Simulation summary

crystal, space group, case, theory, remark, result, experiment
BiCa4ISe2, I4/mmm, -, r²SCAN+D4, -, average high-frequency dielectric constant 6.332; directionally averaged long-wavelength refractive index 2.516, -
CaGe2PdRu, I-4m2, -, r2SCAN, -, lattice constant a 4.153 angstrom; cell length c 10.53 angstrom; ρ 7.183 g/cm³; average nearest-neighbor distance ⟨dNN⟩ 2.612 angstrom; mean interatomic distance between germanium and its 5 nearest neighbouring atoms 2.493 angstrom, -
Lu2ZnTiO6, R-3, -, HSE06, -, cell volume per atom 12 Å³/atom, -
GeSi3, P2/m, -, PET-MAD-S 1.6 (machine-learned potential), -, cell volume per atom 21 Å³/atom, -
CuGe2MnPd, I-4m2, -, PBEsol, -, density of electronic states g(E) within roughly 0.2 eV on either side of the Fermi level 0.345 states/eV per atom; spin polarization P close to the Fermi level 1.25 %; maximum spin magnetic moment on a single atom 3.811 Bohr magnetons, -
Cd2HgMg3S6, P3m1, -, PET-OMat-S (machine-learned potential), without LO-TO splitting, highest optical phonon frequency at Γ 367 1/cm, -
N2O2S2Se, C2/c, -, HSE06+D3(BJ), -, computed Eg 2.5 eV, -
CGa3N3Si, Pm, -, AM05, -, computed minimum direct energy gap 2.648 eV, -
SrRhNi, Imma, on the lattice of CaRhNi, r2SCAN, -, computed Eg 0.0 eV, -
Heusler Co2MnGa, Fm-3m, -2% biaxial strain in the (111) plane, TPSS, -, computed Eg 0.0 eV, "unstrained Co2MnGa (L2_1 full Heusler, Fm-3m): band gap = 0 eV (metallic, no gap)"
HfO8TiZr2, I-42m, +2% biaxial strain parallel to (001), r2SCAN, -, computed Eg 3.8 eV, -
CrV7, I4/mmm, -1.5% biaxial strain parallel to (001), PBEsol, -, cell volume per atom 12 Å³/atom, -